DFT results

## beta-Ge3N4 (space group P63/m), (0001) surface, 4.7 Å film
PBE0@PBE results
theoretical band gap: 1.97 eV

## monoclinic Bi3SbTe6 (space group Pm), 2D sheet, 2L
PBE+D3 results
theoretical band gap: 0.51 eV

## monoclinic Sn2MgO3 (010) surface (space group P21/m), d_slab = 8.0 Å
PBE0@PBE results
theoretical band gap: 3.05 eV

## α-alane (AlH3), (11-20)-oriented surface, d_slab = 6.7 Å
PBE0@PBE results
theoretical band gap: 4.04 eV
measured: bulk AlH3 (R-3c): optical gap = 3.72 eV (powder, UV-vis diffuse reflectance absorption edge)